Simulation summary

## Y2MnO4 (Pbam, orthorhombic)
r2SCAN results
E_form: -3.17 eV/atom

## Ba3Al4Ge2 (P-62m, hexagonal)
r2SCAN results
E_form: -0.49 eV/atom

## Sc3Ni9In4 (Pm-3m, cubic)
r2SCAN results
E_form: -0.34 eV/atom

## Na4CoO4 (P2_1/c, monoclinic)
r2SCAN results
E_form: -1.49 eV/atom

## Y2SiS (R-3m, rhombohedral)
r²SCAN+rVV10 results
E_form: -1.60 eV/atom

## C17F4 (P3m1)
r²SCAN+rVV10 results
E_form: -0.47 eV/atom

## K2CrS2 (Cmc2_1, orthorhombic)
PBE results
E_form: -0.87 eV/atom

## KN3 (R-3m, rhombohedral)
r²SCAN+rVV10 results
E_form: -0.18 eV/atom
observed: KN3 (I4/mcm): formation enthalpy = -1.4 kJ/mol, or -0.00363 eV/atom (298 K)

## PH2Cl2 (R3m, rhombohedral)
r²SCAN+D4 results
E_form: -0.48 eV/atom

## Ni2MnO4 (Cmmm, orthorhombic)
r²SCAN+U results
E_form: -1.51 eV/atom

## Zn2Fe(CN)6 (P-31m, trigonal)
r²SCAN+rVV10 results
E_form: 0.13 eV/atom
observed: Zn2Fe(CN)6 (phase not stated): formation enthalpy = 49.4 kcal/mol (298 K)

## FeCu (P4/mmm, tetragonal)
r2SCAN results
E_form: 0.13 eV/atom
observed: FeCu (alloy, Fm-3m): formation enthalpy = 25.99 kJ/mol, or 0.1347 eV/atom (DSC heat of decomposition into Fe and Cu)